Compound, Space group, Case, Method, Remark, Theoretical band gap E_g [eV], measured
monoclinic PbAg₄SrO₄, C2, (010)-plane biaxial strain: +3%, HSE, -, 2.97, -
wurtzite InP, P63mc, -, PBE+D3(BJ), -, 0.61, "InP (P63mc): band gap = 1.42 eV (nanostructure, 300 K, photoluminescence)"
wurtzite aluminum antimonide, -, -, GW (G0W0@PBE), -, 1.65, "AlSb (sphalerite, F-43m): band gap = 1.58 eV (300 K, indirect)"
trigonal AuBNBr, P3m1, same cell size and shape as AuBNCl, AM05, -, 0.00, -
orthorhombic NbTaK₂O₆, Amm2, -, HSE06@PBE, -, 3.69, KTa0.5Nb0.5O3 (alloy): band gap = 3.6 eV
TaSTe, R3m, -, PBE+D3(BJ), -, 0.00, -
monoclinic Al₂Ga₄P₅As, Cm, (001)-plane biaxial strain: +1%, HSE06@PBE, -, 2.02, -
monoclinic PbSn₂SiO₈, P2, -, WC, -, 0.66, -
trigonal Al₂NP, P3m1, at 10 GPa, HSEsol, -, 0.22, -
monoclinic MoW₂S₃Se₃, Cm, -, HSE06@PBE, -, 1.29, -
trigonal AlYN₂, P3m1, -, GW (G0W0@PBEsol), -, 2.73, -
cubic FeCdBaH₆, F-43m, -, GGA-PBE, -, 1.53, -
PbRuSe4, Cmmm, -, HSE, -, 0.00, -
orthorhombic ReMo₂TaS₈, Pmm2, (010)-plane biaxial strain: -1%, r2SCAN+rVV10, doubtful, 0.76, -
HgPbBr₄, -, sheet, rSCAN, -, 2.41, -
2H-tin disulfide, -, "ε = -3% along [11-20], all other strain components zero", LDA, -, 1.00, "unstrained SnS2 (2H, P-3m1): band gap = 2.2 eV (indirect)"